According to r²SCAN0, bismuth zinc oxyborate (Pba2) has a calculated smallest direct band-gap energy E_g,dir of 4.97 eV. Measurements on AlSb (F-43m) find a smallest direct gap of 2.3 eV. According to revPBE, aluminium antimonide has a calculated smallest direct band-gap energy E_g,dir of 1.22 eV. At the vdW-DF2 level, monoclinic sodium aluminum hexafluoride shows a calculated smallest direct band-gap energy E_g,dir of 6.67 eV. At the PBE0 level, tetragonal lead(II) titanate shows a calculated smallest direct band-gap energy E_g,dir of 4.66 eV.